DFT results

r2SCAN gives interstitial He in Hf4TiN5 (R-3m) a change of the cell's net moment with one He atom added of 0.00 μB.
r2SCAN predicts that CaCu4P2 (R-3m, no. 166) has a computed band gap of 0.00 eV.
r2SCAN predicts that the (10-1) surface of Co8RuGe8Te7 (P1, no. 1) (remark: may be polar) has a surface energy of 0.82 J/m2.
r2SCAN+rVV10 predicts that the (001) surface of Cs2AgNbS4 (Fddd, no. 70) has an ionization energy of 4.73 eV.
r2SCAN+U gives CrIrO4 (Cmmm, no. 65) a shear modulus of 113 GPa and a Young's modulus of 293 GPa.
r2SCAN predicts that Y2MgS4 (Pnma, no. 62) has a net moment of 0.00 μB/atom.
HSE06 predicts that As2Te2Se (C2/m, no. 12) has a computed band gap of 1.01 eV. When As2Te2Se (amorphous) is measured, the optical gap is 1.2 eV (absorption gap extrapolated to 0 K).
r2SCAN gives FeAu (P4/mmm) a largest atomic moment of 3.21 μB, a magnetisation of 1.21 T, a size of the spin polarisation at Fermi level of 51 % and a lead of parallel spins over the best other order of 47 meV per magnetic atom. As measured, FeAu (P4/mmm) has an ordered moment of 2.5 μB (film, for Fe).